Calculated properties

crystal; symmetry; case; experiment; functional; remark; result
Na2ZnHgAs2; P-4m2; -; -; GGA-PBE; -; V/N 22.9 A^3/atom
lithium nitride hydride; I41/a, tetragonal; -; -; HSE06@PBE; -; calculated band gap 3.16 eV
SnSi3; Pmma; (100) surface, 4.0 Å film, hydrogen-capped; -; RPBE; doubtful: it includes the strain energy of another functional's geometry; excess energy per unit surface area vs. the bulk and free H2 molecules 0.123 J/m²
Ge3SSeTe(11-20) slab; P3m1, trigonal; 9.9 Å thick layer; -; GGA-PBEsol; -; CBM depth below vacuum 4.15 eV
chalcopyrite silver thiogallate(110) slab; -; 8.0 Å thick layer; -; GGA-PBEsol; -; "average nearest-neighbor distance 2.291 Å; z_max − z_min of the slab's atomic positions 7.020 Å; minimum distance between any two atoms 2.168 Å"
intermetallic CoPt2Ni(110) slab; Pmmm, orthorhombic; 6.4 Å thick layer; -; GGA-PBE; -; "average DOS within approximately ±0.2 eV of the Fermi level 1.299 states/eV per atom; spin polarization near EF -63.93 %; highest spin magnetic moment among all atomic sites 2.004 μ_B"
4H-silicon carbide; -; In(Si) center (site 2 of 2), 1 in every 16 substituted; -; SevenNet-l3i5 (machine-learned potential); -; substitution energy 3.60 eV
GeSb2Te4; R-3m; neutral Te-on-Sb antisite, 28-atom cell, from the pure elements; -; r²SCAN; -; formation enthalpy -0.08 eV
magnesium cadmium zinc oxide (Mg2CdZnO4); P4mm, tetragonal; -; -; GGA-PBE; -; calculated band gap 0.45 eV
In2GaAl3N6; P31m; Ge substituting for In, 1 in 6; -; GGA-PBE; -; substitution energy 0.35 eV
AlGa2PAs2(010) slab; Cm, monoclinic; 7.9 Å thick layer; -; HSE06@PBE; -; calculated band gap 1.83 eV
alpha-quartz silicon dioxide; P3121, trigonal; -; SiO2 (P42/mnm): optical gap = 8.75 eV (single crystal, 290 K, optical absorption threshold); GGA-PBE; -; calculated min. direct gap 5.897 eV
CoNiTiSnO6; R3; -; -; GGA-PBEsol; -; net magnetic moment μ 0.50 μB per atom
Y6GaB2Pb; P4/mmm, tetragonal; -; -; GGA-PBE; doubtful: it includes the strain energy of another functional's geometry; formation energy from the elements -0.34 eV atom⁻¹
tantalum tin selenide (TaSnSe4); P2/m, monoclinic; -; -; PBE+D3(BJ); -; "lattice parameter a 5.902 Å; cell length b 3.628 Å; unit cell dimension c 6.765 Å; mass per unit volume 7.058 g/cc; average nearest-neighbor distance 2.620 Å; β angle of the conventional unit cell 91.25 deg"
GeTiO3; R-3, rhombohedral; -; -; HSE; -; calculated min. direct gap 2.347 eV
AgCrSeTe; R3m; (11-20) surface, 8.6 Å film; -; vdW-DF-cx; doubtful: it includes the strain energy of another functional's geometry; specific surface energy 0.23 J/m²
titanium cobalt nickel silicide (TiCo2NiSi5); Imm2, orthorhombic; neutral B(i) center, supercell size: 36 atoms; -; GGA-PBEsol; -; average DOS within approximately ±0.4 eV of the Fermi level 0.371 states/eV per atom
ruthenium nickel silicide (RuNiSi); P-62m, hexagonal; (10-10) slab, 5.8 Å thick layer; -; r²SCAN; -; specific surface energy 2.25 J/m²
Rb2SbBr6; Fm-3m; neutral Br interstitial, 36-atom cell, from the pure elements; -; RPBE; doubtful: it includes the strain energy of another functional's geometry; formation enthalpy 1.25 eV
GaAl5N4AsP; P3, trigonal; -; -; GGA-PBEsol; -; formation energy from the elements -0.78 eV atom⁻¹
intermetallic CoPdNi(11-20) slab; P3m1, trigonal; 3.9 Å thick layer; -; revPBE; -; calculated band gap 0.00 eV
intermetallic AuIn4(100) slab; C2/m, monoclinic; 9.2 Å thick layer; -; r2SCAN+rVV10; doubtful: it includes the strain energy of another functional's geometry; specific surface energy 0.61 J/m²
palladium nickel arsenide (PdNiAs); P31m, trigonal; neutral V(Ni) center, supercell size: 27 atoms; -; GGA-PBE; -; "mean radial shift ⟨Δr⟩ of the defect's first neighbours (negative if inward) -0.024 Å; largest atomic shift in the host crystal 0.057 Å"